According to HSE06, CrSe [No. 139] has a theoretical direct gap Eg^dir of 2.48 eV, a theoretical energy gap including spin-orbit interaction of 1.06 eV, a density of 4.27 g/cm^3 and a decomposition energy (negative if stable) of 150 meV/atom. In the lab, CrSe (hexagonal, P63/mmc) shows a density of 6.1 g/cm³ (298 K).

At the r2SCAN+rVV10 level, Pt2ZrSe4 [R-3m] shows a magnetization M of 0.00 Bohr magnetons per atom.

According to r²SCAN, TiW4Mn5 [Cmmm] has a density of 11.36 g/cm^3, a decomposition energy (negative if stable) of 92 meV/atom, an E_coh of 5.22 eV/atom and a Fermi-level density of states of 0.68 per eV per atom.

At the diffusion Monte Carlo on cohesion (with LDA's fixed nodes) level, AlSi₅B₂₃ [No. 1] shows a DMC cohesive energy of 5.71 eV/atom.

At the r²SCAN level, Mg₃Be₄CO₂N₂ [No. 166] shows a theoretical band-gap energy of 3.09 eV.

According to r2SCAN+rVV10, orthorhombic BaSi₂ [No. 62] has an average volume per atom of 28.9 Å³ per atom. In experiments on it, the volume is 29.03 Å³/atom (diffraction).

According to HSE06, BaSnRuO5 [R3m] (remark: the magnetic order is undecided) has a largest atom-resolved magnetic moment of 1.64 μB and a saturation magnetization of 0.00 T.

According to r2SCAN+rVV10, P₃N₅ [No. 147] has a density of 3.13 g/cm^3 and an E_coh of 4.59 eV/atom. In the lab, P3N5 (α) shows a density of 2.77 g/cm³.

At the r2SCAN+U+rVV10 level, FeAlW₂O₆F₆ [No. 146] shows a modulus of rigidity of 57.7 GPa and a modulus of elasticity of 118 GPa.

At the r2SCAN+rVV10 level, Co₂RhSb₃ [No. 31] shows an average volume per atom of 19.0 Å³ per atom.

According to r²SCAN, Mn4CoIr [P4/mmm] has a largest atom-resolved magnetic moment of 3.73 μB, a saturation magnetization of 0.05 T, an absolute DOS spin polarization at EF of 3 % and an energy of the lowest non-ferromagnetic order relative to the ferromagnetic state of -229 meV per magnetic atom.

At the r²SCAN level, the (010) VB₄ surface [No. 58] shows a surface energy σ of 2.75 J/m².

According to r²SCAN, Rb₂NiSe₃ [No. 139] has a heat of formation of -0.70 eV/atom.

According to r²SCAN, Ba₃Y₂P₄ [No. 148] has an average volume per atom of 34.1 Å³ per atom.

At the r²SCAN level, Ni3Pd5Se2 [P1] shows a modulus of rigidity of 27 GPa and a modulus of elasticity of 77 GPa.

According to r²SCAN, KNa2Sc2TiSe6 [P-1] (remark: the magnetic order is undecided) has a largest atom-resolved magnetic moment of 0.87 μB, a saturation magnetization of 0.04 T, an absolute DOS spin polarization at EF of 100 % and an energy of the lowest non-ferromagnetic order relative to the ferromagnetic state of 0.0 meV per magnetic atom.

According to r2SCAN+U, spinel Cu₂GeO₄ has a theoretical band-gap energy of 2.21 eV.

According to r2SCAN+U, Gd4MgMnCr2O12 [P-1] (remark: the magnetic order is undecided) has a magnetization M of 0.15 Bohr magnetons per atom.

According to r2SCAN+rVV10, the (112̄1) TiNb₃Te₆ surface [No. 182] has a surface energy σ of 0.91 J/m².

According to r²SCAN, NaSmUO₅ [No. 2] has an average volume per atom of 14.8 Å³ per atom.

At the r²SCAN level, Cu₇O₃ [No. 47] shows a density of 7.40 g/cm^3, an E_coh of 4.00 eV/atom and a Fermi-level density of states of 0.18 per eV per atom.

According to r2SCAN+rVV10, La₂VTe₄ [No. 12] (remark: the magnetic order is undecided) has a magnetization M of 0.00 Bohr magnetons per atom.

At the r²SCAN level, the (100) Cu₂MgZrS₄ surface [No. 82] shows a surface energy σ of 0.69 J/m².

According to r2SCAN+rVV10, BaSeS₂ [No. 113] has a bulk elastic modulus of 42 GPa.